Computed values

* Bi$_3$SbO$_2$S$_4$ (Cm, No. 8), at 4.5 GPa: SevenNet-l3i5 (machine-learned potential) volume 20.5 Å³/atom
* rock-salt CdTe (Fm-3m), +0.75% biaxial strain in the (110) plane: AM05 volume 27.5 Å³/atom [experimental value: unstrained CdTe (F-43m): volume = 34.01 Å³/atom (diffraction)]
* TaS$_2$ (tantalum disulfide) (R3m, No. 160), at 6 GPa: BEEF-vdW volume 18.2 Å³/atom [experimental value: TaS2 (Fmm2) at ambient pressure: volume = 35.06 Å³/atom (diffraction)]
* KAsN$_2$ (Fd$\bar{3}$m, No. 227): DFT-PBEsol volume 16.3 Å³/atom
* H4MnAs3NS6 (R3): DFT-HSE06 volume 18.8 Å³/atom [experimental value: volume = 17.63 Å³/atom (93 K, diffraction)]
* Sr$_3$As$_2$ (strontium arsenide) (Fdd2, No. 43): PET-OMat-S (machine-learned potential) volume 37.5 Å³/atom
* Ta$_2$V (I4/mmm, No. 139): HSE12 volume 16.5 Å³/atom
* Ta$_5$Sb (Cmmm, No. 65): DFT-r2SCAN volume 18.4 Å³/atom